Experimentally, Sn3N4 (Fd-3m) has a band gap of 1.55 eV (γ, spinel). Within GGA-PBEsol, γ-tritin tetranitride is found to have a computed widest gap near the Fermi level of 0.467 eV and a computed gap between filled and empty levels of 0.467 eV. K3RbH4 (potassium rubidium hydride) in Pm-3m was studied in GGA-PBE, where its energy of formation equals -0.3 eV/atom. Cl3IK4Na4O2 in Amm2 was studied in r²SCAN, where its density equals 2.222 g/cm³, its mean distance to the nearest neighbour equals 2.468 Å, its lattice constant a equals 7.361 Å, its lattice constant b equals 7.342 Å, its lattice constant c equals 14.20 Å and its mean distance from I to its nearest neighbour equals 2.867 Å. Ru2CoNiAl4 intermetallic in R-3m was studied in GGA-PBEsol, where its density of states within about 0.4 eV of the Fermi level equals 0.275 states/eV per atom. the BiCuOTe(100) surface in P4/nmm (t_film = 8.0 Å) was studied in GGA-PBEsol, where its surface energy equals 0.4 J/m2. Cd_Al in AlAsGaSb in P3m1 (substituted fraction x = 1/9) was studied in GGA-PBEsol (remark: doubtful), where its net spin moment of the cell equals 0.002 μB and its largest spin moment on one atom equals 0.000 μB. Within GGA-PBEsol, BaSr2O3 (barium strontium oxide) in P-3m1 is found to have a volume of 18 Å³/atom. Within optB88-vdW, P_S (site 1 of 4) in Ta3NbS8 (tantalum niobium sulfide) in Pmm2 (substituted fraction x = 1/16) (remark: doubtful) is found to have a density of states within about 0.4 eV of the Fermi level of 0.631 states/eV per atom. PtS2Se2Sn in P2/m was studied in r2SCAN+D3(BJ), where its mean spacing of the layers equals 5.747 Å. A freestanding sheet of GaGeSbTe4 in R3m (2-layer-thick film) was studied in rVV10, where its cleavage energy equals 0.5 J/m2. fcc indium metal was studied in r²SCAN, where its density of states within about 0.4 eV of the Fermi level equals 0.451 states/eV per atom. the rock-salt barium monosulfide(001) surface (t_film = 12.9 Å) was studied in GGA-PBE, where its mean distance to the nearest neighbour equals 3.138 Å, its distance between the film's outermost nuclei equals 9.525 Å and its shortest distance between two atoms equals 3.127 Å. Experiment gives As3Ga4P (alloy, F-43m) a band gap of 1.72 eV (film, photoluminescence). Within GGA-PBE, the As3Ga4P(010) surface in Cm (t_film = 4.0 Å) is found to have a computed smallest direct gap of 1.804 eV. C7Ge5 in Cm was studied in r²SCAN, where its density equals 5.030 g/cm³, its mean distance to the nearest neighbour equals 1.758 Å, its lattice constant a equals 13.47 Å, its lattice constant b equals 2.853 Å, its lattice constant c equals 7.813 Å and its β of the conventional cell equals 100.4 °. Within PET-OMat-S (machine-learned potential), Sb_P in LiFeP (lithium iron phosphide) in P4/nmm (substituted fraction x = 1/8) is found to have a substitution energy of 1.8 eV. Within GGA-PBEsol, the boron nitride(110) surface in F-43m (t_film = 6.4 Å) is found to have an ionization energy of 6.6 eV. O_P in gallium monophosphide in P3m1 (substituted fraction x = 1/18) was studied in GGA-PBE, where its lattice constant a equals 3.858 Å, its lattice constant c equals 6.341 Å, its mean distance from the doped site to its 4 nearest neighbours equals 2.167 Å and its change in volume per atom equals -2.004 %. When Sb2Se3 (Pnma) is measured, a = 11.77, b = 3.962, c = 11.62 Å (diffraction, on the paper's own axes) and the density is 5.848 g/cm³. diantimony triselenide in Pnma was studied in PBE+D3(BJ), where its lattice constant a equals 11.68 Å, its lattice constant b equals 3.990 Å, its lattice constant c equals 11.34 Å, its density equals 6.039 g/cm³, its mean distance to the nearest neighbour equals 2.690 Å and its mean spacing of the layers equals 5.841 Å. Within PBE+D3, a freestanding sheet of BiSbTe3 in C2/m (layer count 1) is found to have an energy of formation of -0.1 eV/atom. Within MACE-MPA-0+D3(BJ) (machine-learned potential), Zn_Al (site 2 of 2) in InGa4Al2Sb7 (indium gallium aluminum antimonide) in P1 (substituted fraction x = 1/4) is found to have a substitution energy of 0.2 eV. Within LDA, ZrNi4As2 in P42/mnm (remark: doubtful: it includes the strain energy of another functional's geometry) is found to have an energy of formation of -0.6 eV/atom. Within GGA-PBE, C2NbSiTa2 in I4mm is found to have a lattice constant a of 3.091 Å and a lattice constant c of 17.76 Å. In experiments on Fe (fcc, Fm-3m), the mean surface energy is 2.2 J/m². the fcc elemental iron(001) surface in Fm-3m (t_film = 7.0 Å) was studied in PET-OMat-S (machine-learned potential) (remark: not the ground state), where its surface energy equals 2.5 J/m2. Within GGA-PBEsol, HfNbO8TiZr in Pmmm is found to have a largest spin moment on one atom of 0.247 μB. Within GGA-PBE, GeO8SiZr2 in I-4 is found to have a density of 5.460 g/cm³, a mean distance to the nearest neighbour of 1.800 Å, a lattice constant a of 4.842 Å and a mean distance from Zr to its 8 nearest neighbours of 2.226 Å. Within MACE-MPA-0 (machine-learned potential), a neutral In vacancy in InGaAl2N4 in Pm (32-atom cell, from the pure elements) is found to have a defect formation energy of 5.1 eV. Within r²SCAN, the (010) surface of ZrTiSi2 in Pmn21 (6.8 Å film) is found to have a computed band gap of 0.0 eV. Within vdW-DF-C09, PtCoGeSi in P4mm is found to have a mean Fermi velocity of 3.353 10⁵ m/s. A (100) slab of HfWO4 (hafnium tungsten oxide) in I-4m2 (t_film = 6.0 Å) was studied in vdW-DF-cx (remark: doubtful: it includes the strain energy of another functional's geometry), where its surface energy equals 1.5 J/m2. AlAs3In4PSb in P1 was studied in PBEsol+D3, where its mean electron mass equals 0.03 m_e. the cobalt sulfoantimonide(001) surface in P213 (t_film = 11.7 Å) was studied in LAK, where its ionization energy equals 4.9 eV. CGePbSi in P3m1 was studied in GGA-PBEsol (remark: without LO-TO splitting), where its top optical phonon equals 690 cm-1.